DFT results

TiWO4 in Cmmm; PET-MAD-S 1.6 (machine-learned potential); bulk modulus K 241 GPa
Al4PN3 in P-43m; PET-OMAD-S (machine-learned potential); bulk modulus K 158 GPa
L12 InPt₃; DFT (PBE); bulk modulus K 199 GPa
HfCrN2 in P-6; SevenNet-l3i5 (machine-learned potential); bulk modulus K 207 GPa
VNb2WC4 in Pmm2; MACE-MPA-0 (machine-learned potential); bulk modulus K 339 GPa
trigonal Al₂Ga₃InN₆ in P31m; PET-OMat-S (machine-learned potential); bulk modulus K 166 GPa
tetragonal FeHfTa₂ in P4/mmm; PET-OMat-S (machine-learned potential); bulk modulus K 161 GPa
trigonal B₃Ta₂Zr in P-3m1; MACE-MPA-0 (machine-learned potential); bulk modulus K 241 GPa
tetragonal AlAsIn₂P₂ in I-4m2, at the lattice parameters of In₂GaP₂As; MACE-MPA-0 (machine-learned potential); bulk modulus K 69 GPa
beta-silicon nitride, initial structure: P63; non-SCC DFTB (tight binding); bulk modulus K 315 GPa [measured: bulk modulus 270 GPa (equation of state)]
hexagonal Co₆MoW in P-6m2; PET-OMat-S (machine-learned potential); bulk modulus K 242 GPa
rock-salt chromium mononitride in Fm-3m; DFT-LDA (remark: not the ground state); bulk modulus K 343 GPa [measured: bulk modulus 257 GPa (powder, 300 K, synchrotron X-ray diffraction in a large-volume press)]
tetragonal As₅Ga₄In in I-4; r2SCAN meta-GGA; bulk modulus K 70 GPa
trigonal CdHgTe₂ in P3m1; DFT (PBEsol); bulk modulus K 42 GPa
rhombohedral magnesium bromide in R-3m; PET-MAD-S 1.6+D3(BJ) (machine-learned potential); bulk modulus K 20 GPa
orthorhombic BaO₆SrZr₂ in Pmm2; DFT (PBEsol); bulk modulus K 154 GPa